| crystal | symmetry | functional | remark | volume per atom [Å^3/atom] | expt. |
|---|---|---|---|---|---|
| Fe₃CoSn₄ | #229 | DFT (PBEsol) | not the ground state | 14.8 | - |
| La₃Bi₂Se | #164 | r2SCAN meta-GGA | - | 34.0 | - |
| Ca₄BiAsO | #63 | DFT (PBEsol) | - | 24.1 | - |
| Na₅InS₄ | #11 | r2SCAN+D3(BJ) | - | 22.4 | - |
| BaNiCu2 | R-3m | r2SCAN+rVV10 | - | 20.2 | - |
| W₂B₂C | #44 | r2SCAN meta-GGA | - | 9.6 | - |
| Pd8Cd3Ga | P1 | HSE06 hybrid DFT | - | 16.0 | - |
| TaNi₄Al₅ | #123 | r2SCAN meta-GGA | - | 12.7 | - |
| ThIrBi | F-43m | DFT (PBEsol) | - | 25.9 | - |
| MgHgTe2 | I-42d | PET-OMAD-S (machine-learned potential) | - | 34.0 | - |
| LiFeO₃ | #52 | r2SCAN meta-GGA | not the ground state | 8.9 | - |
| SiC | P42/mnm | GFN1-xTB (tight binding) | - | 11.9 | SiC (51-layer polytype, R3m): volume = 10.34 Å³/atom (diffraction) |
| Y3AlO | R-3m | SevenNet-0 (machine-learned potential) | - | 21.2 | - |
| Cu₂CdSiS₄ | #121 | r2SCAN meta-GGA | - | 19.1 | Cu2CdSiS4 (Pmn21): volume = 19.24 Å³/atom (diffraction) |
| CuAgV₂O₆ | #71 | DFT (PBEsol) | - | 9.7 | - |
| EuHCl | #129 | vdW-DF2 | - | 19.9 | - |
| Co₃NiAu₂Cu₂N₂ | #69 | SevenNet-0 (machine-learned potential) | - | 11.6 | - |
| Rb₂PdI₆ | #87 | HSE06 hybrid DFT | - | 41.6 | Rb2PdI6 (Fm-3m): volume = 38.87 Å³/atom (diffraction) |
| InGaSb2 | P3m1 | DFT-LDA | - | 30.9 | - |
| Y₅Bi₄S | #87 | PET-OMAD-S (machine-learned potential) | - | 28.3 | - |
| Be2Sn2PAs3 | C2 | MACE-MPA-0 (machine-learned potential) | - | 21.9 | - |
| PdNi₅ | #164 | r2SCAN meta-GGA | - | 11.4 | - |
| ZnTaVO6 | Cm | PET-OMat-S (machine-learned potential) | - | 12.1 | - |
| Y₄PtCu₃ | #25 | DFT (PBEsol) | - | 21.0 | - |
| InScN₂ | #26 | r2SCAN meta-GGA | - | 15.0 | - |
| MgLaNS | #26 | MACE-MPA-0 (machine-learned potential) | - | 20.1 | - |
| Sc₇SnGeTe₂ | #8 | PET-OMat-S (machine-learned potential) | - | 23.5 | - |
| BaS₆ | #15 | OFR2 | - | 25.8 | - |
| Mg4VO5 | I4/m | r2SCAN meta-GGA | not the ground state | 9.5 | - |
| IrPtGe₄ | #141 | r2SCAN meta-GGA | - | 17.6 | - |
| Pd₃PtNi₆ | #6 | r2SCAN meta-GGA | - | 12.6 | - |
| SnGeSTe | #6 | rVV10 | - | 28.1 | - |